{"compound": "orthorhombic In2B2N3As", "space_group": "Pmm2, #25", "method": "PBE", "near-Fermi-level density of states (DOS, window half-width ≈ 0.2 eV) [states/eV per atom]": 0.183}
{"compound": "trigonal HgCd3S2Se2", "space_group": "P3m1, #156", "system": "+3% (0001) biaxial strain", "method": "r2SCAN", "remark": "without LO-TO splitting", "ω_max(Γ) [cm^-1]": 274}
{"compound": "orthorhombic SiO2", "space_group": "Pna21, #33", "system": "uniaxially strained by -0.75% along [001]", "method": "PBE", "calculated direct band gap [eV]": 5.695, "observed": "unstrained SiO2 (P42/mnm): optical gap = 8.75 eV (single crystal, 290 K, optical absorption threshold)"}
{"compound": "tetragonal Hf2GeSiTe2", "space_group": "P-4m2, #115", "method": "PET-MAD-S 1.6 (machine-learned potential)", "remark": "doubtful: it relaxed to a cell whose proportions differ from the given one's by over 8%", "elastic stiffness constant C44 [GPa]": 24.04, "isotropic Poisson ratio (VRH)": 0.162, "aggregate compressional wave velocity VP [km/s]": 3.138, "vt (polycrystal) [km/s]": 1.993, "Debye temperature ΘD from the average sound velocity [K]": 229.3}
{"compound": "tetragonal Pt4AgCuIn2", "space_group": "P4/mmm, #123", "system": "uniaxially strained by -4.5% along [110]", "method": "LDA", "mean lateral strain ε_lat [%]": 1.505}
{"compound": "alpha-SnSe", "space_group": "Pnma, #62", "method": "LDA", "atomic volume [Å³ per atom]": 25.6, "observed": "SnSe (Fm-3m): volume = 27.27 Å³/atom (diffraction)"}
{"compound": "orthorhombic W2MoO9", "space_group": "Cmmm, #65", "system": "+2% (001) biaxial strain", "method": "PBEsol", "strain energy Es [meV per atom]": 15.39, "average of the two in-plane principal stresses (tension taken as positive) [GPa]": 8.579}
{"compound": "delta-WN", "method": "PET-OMAD-S (machine-learned potential)", "Hill-averaged shear modulus GH [GPa]": 115.4, "polycrystalline Young's modulus (Hill) [GPa]": 312.7, "elastic stiffness constant C11 [GPa]": 547.1, "elastic stiffness constant C12 [GPa]": 214.6, "elastic stiffness constant C13 [GPa]": 291.6, "elastic stiffness constant C33 [GPa]": 563.8, "observed": "WN (phase not stated): Young's modulus = 390 GPa (single crystal)"}